cadmium(II) telluride, (110) surface plane, 9.1 Å film
functional: GGA-PBE
electron affinity: 3.93 eV
experimental value: CdTe (F-43m): electron affinity 4.5 eV (300 K)

LiH$_{2}$OBr (space group Cmcm)
functional: GGA-PBEsol
lattice constant a: 8.020 Å
lattice constant b: 7.840 Å
lattice constant c: 7.778 Å
experimental value: a = 8.062, b = 7.994, c = 7.946 Å (diffraction, on the paper's own axes)

FeSr$_{2}$H$_{6}$ (space group Fm$\bar{3}$m), (111) surface plane, 17.2 Å film
functional: HSE
remark: doubtful
electron affinity: 1.01 eV

L11 NiCu, (11$\bar{2}$0) surface plane, 5.0 Å film
functional: GGA-PBE
remark: doubtful
density of states within about 0.2 eV of the Fermi level: 1.382 states/eV per atom

AlGa$_{2}$InP$_{4}$ (space group P$\bar{4}$m2), neutral $\mathrm{Al_{In}}$ defect, 32-atom cell
functional: DFT-LDA
calculated widest gap near the Fermi level: 1.334 eV
calculated gap between filled and empty levels: 1.334 eV

rock-salt sodium fluoride (space group Fm$\bar{3}$m)
functional: GGA-PBE
shear modulus (Hill average): 29.37 GPa
Young's modulus (Hill average): 72.55 GPa
elastic constant C11: 90.90 GPa
elastic constant C12: 22.96 GPa
elastic constant C44: 26.65 GPa
Poisson's ratio (Hill average): 0.235
experimental value: shear modulus 31 GPa (polycrystal, 298 K), Young's modulus 77 GPa (cubic, 293 K, polycrystal average from single-crystal data), C11 97 GPa (295 K), C12 24.59 GPa (single crystal, 300 K), C44 28 GPa (villiaumite, single crystal, 298 K), Poisson's ratio 0.24 (cubic, 293 K, polycrystal average from single-crystal data)

In2Ga4PSb5 (space group Pm), neutral Sb-on-In antisite (next to 1 P and 3 Sb), 24-atom cell
functional: GGA-PBE
density of states within about 0.4 eV of the Fermi level: 0.169 states/eV per atom

Zn$_{5}$CdS$_{4}$Se$_{2}$ (space group P3m1), neutral $\mathrm{Se_{Zn}}$ defect (site 5 of 5), 36-atom cell
functional: GGA-PBE
mean outward shift of the defect site's first shell of neighbours: 0.175 Å
largest shift of a host atom: 0.218 Å

ScTaGe4 (space group F222), (110) surface, 8.8 Å film
functional: WC
density of states within about 0.2 eV of the Fermi level: 0.552 states/eV per atom

rock-salt scandium monoantimonide (space group Fm$\bar{3}$m), (001) surface plane, 14.7 Å film
functional: GGA-PBEsol
work function: 4.38 eV

tungsten digermanide (space group I4/mmm), (101) surface plane, 9.3 Å film
functional: GGA-PBE
surface energy: 1.43 J/m²

Suzuki-type Li6MgCl8 (space group Fm-3m)
functional: GGA-PBEsol
lattice constant a: 10.19 Å

stannic sulfide (space group Fd$\bar{3}$m), (001) surface plane, 10.6 Å film
functional: GGA-PBE
mean distance to the nearest neighbour: 2.546 Å
distance between the film's outermost nuclei: 8.406 Å
shortest distance between two atoms: 2.487 Å

MoNbSe$_{3}$Te (space group P3m1), $\mathrm{Cl_{Se}}$ defect (site 1 of 3), 1 in 12
functional: r2SCAN+D3(BJ)
lattice constant a: 3.436 Å
lattice constant c: 13.09 Å
mean distance from the doped site to its 3 nearest neighbours: 2.524 Å
change in volume per atom: -0.666 %

SnCaF$_{6}$ (space group R$\bar{3}$), $\mathrm{Sb_{Sn}}$ defect, 1 in 4
functional: GGA-PBE
remark: doubtful
substitution energy: 1.67 eV

antiperovskite TlTi$_{3}$N
functional: GGA-PBE
volume: 14.9 Å³ per atom